DFT results

r²SCAN predicts that Co1 F6 Pt1 (#148) (-1.6% equibiaxial strain in (101̄0)) has a lowest optical phonon at the zone centre (negative if imaginary) of 156.0 cm⁻¹.
HSE12 predicts that RuRhPtAl3 (Amm2) (+3% biaxial strain in the (001) plane) has a volume of 13.8 Å³/atom.
PET-OMAD-S+D3(BJ) (machine-learned potential) predicts that As2 Se5 Sn1 (#1) has a bulk modulus of 20 GPa.
r²SCAN predicts that Cu2HgSnS2TeSe (Cm) has a volume of 24.3 Å³/atom.
r²SCAN gives MoAlO4 (Cmmm) a formation energy of -2.57 eV/atom.
GGA-PBEsol predicts that Cd1 Se2 Te2 Zn3 (#8) (remark: doubtful) has a static dielectric constant of 11.1.
optB88-vdW predicts that Bi1 Sb3 Sc4 Te4 (#107) (at the lattice parameters of Sc₄BiSb₃Se₄) has a density of states within about 0.4 eV of the Fermi level of 0.430 states/eV per atom.
HSE06 gives Co1 Ni6 Sb1 (#187) a formation energy of -0.10 eV/atom.
PBE0-1/3+SOC gives Ba1 F8 Pb3 (#221) a volume of 17.9 Å³/atom.
evGW0@r²SCAN predicts that Ge1 O6 Sn1 Ti1 (#149) (at the lattice parameters of SnGeSiO₆) has a computed smallest direct gap of 5.854 eV.
r²SCAN+rVV10 predicts that O6 Si1 Sn1 Sr2 (#4) has a formation energy of -2.78 eV/atom.
rVV10 predicts that Bi1 S4 Sb3 Se2 (#8) (remark: doubtful: the gap is so narrow that the bands may be inverted) has an electron effective mass of 0.24 m_e.
PET-OMat-S (machine-learned potential) predicts that Ag1 Pt1 Zr4 (#123) has a volume of 20.9 Å³/atom.
HSE06 predicts that Mn2 P1 (#129) (remark: not the ground state; doubtful) has a lowest optical phonon at the zone centre (negative if imaginary) of 110.2 cm⁻¹.
GGA-PBEsol predicts that Ag2 Br4 Pb1 (#12) (-0.75% equibiaxial strain in (010)) has a mean in-plane stress, positive in tension of -0.136 GPa.
HSE06 gives Cr1 Ni1 P1 (#189) a density of states within about 0.4 eV of the Fermi level of 0.171 states/eV per atom, a spin polarisation near the Fermi level of 26.12 % and a largest spin moment on one atom of 3.347 μB.
AM05 gives Ir1 Nb1 W2 (#40) (remark: doubtful: it includes the strain energy of another functional's geometry) a formation energy of -0.15 eV/atom.
HISS gives Cu1 In2 Sb1 Se2 (#119) (at the lattice parameters of CuIn₂AsSe₂) a computed band gap of 0.83 eV.
HISS predicts that α′-CoFe (-2.4% equibiaxial strain in (110)) has a volume of 11.4 Å³/atom. Experiment gives unstrained CoFe (Pm-3m) a volume of 11.66 Å³/atom (diffraction).
GGA-PBEsol predicts that Pb4 S3 Se1 (#59) has a density of 6.542 g/cm³, a mean distance to the nearest neighbour of 2.792 Å, a lattice constant a of 5.985 Å, a lattice constant b of 9.274 Å, a lattice constant c of 9.182 Å and a mean distance from the Pb site to its 4 nearest neighbours of 2.906 Å.
GGA-PBEsol gives B2 Ca1 O7 Sc2 (#155) (pressurized to 2 GPa) a computed band gap of 4.69 eV.
r²SCAN gives F1 I3 Rb2 V1 (#71) (at the lattice parameters of K₂VI₃F) (remark: without LO-TO splitting) a highest zone-center phonon of 335 cm-1.
PET-OMat-S+D3(BJ) (machine-learned potential) predicts that CaTe (P63/mmc) (+1.5% uniaxial strain along [1-100]) has an energy relative to the unstrained cell of 1.141 meV/atom and a uniaxial stress, positive in tension of 0.767 GPa.
HSE06 predicts that PdSb2 (Pnnm) (+2.4% uniaxial strain along [010]) has a lowest optical phonon at the zone centre (negative if imaginary) of 69.69 cm⁻¹.